| Formula | Space group | System | Functional | Result | experimental value |
|---|---|---|---|---|---|
| InGaZnO4 (IGZO) | #160 | (0001) in-plane biaxial strain of +2.4% | PET-MAD-S 1.6 (machine-learned potential) | volume per atom 11.9 A^3/atom | - |
| SiGe2N4 | P21/m | - | HSE06@PBE | computed band gap Eg 4.42 eV | - |
| Zn5S3SeTe | Imm2 | -1.5% biaxial strain in the (001) plane | r²SCAN | CBM effective mass 0.16 m_e | - |
| In2Pt2Eu3Tb5 | #216 | - | PBE+U | E_f -0.62 eV/atom | - |
| Mg3As2 (magnesium arsenide) | #224 | (001) in-plane biaxial strain of +1.6% | SCAN | volume per atom 23.7 A^3/atom | unstrained Mg3As2 (Pn-3m): volume 22.70 Å³/atom (diffraction) |
| TaVC2 | #166 | (10-10) in-plane biaxial strain of +3% | PET-OMAD-S (machine-learned potential) | volume per atom 10.3 A^3/atom | - |
| CsSnI2Br | Imma | Imma order | HSE06@PBE | computed band gap Eg 0.47 eV | CsSnI2Br (phase not stated): optical gap 1.37 eV (Tauc plot) |
| HfSiO4 (hafnium orthosilicate) | #187 | (0001) biaxial strain, ε∥ = -4.5%, ε⊥ = 0 | PET-OMAD-S (machine-learned potential) | strain energy 75.48 meV per atom; average in-plane stress (tensile positive) -12.63 GPa | - |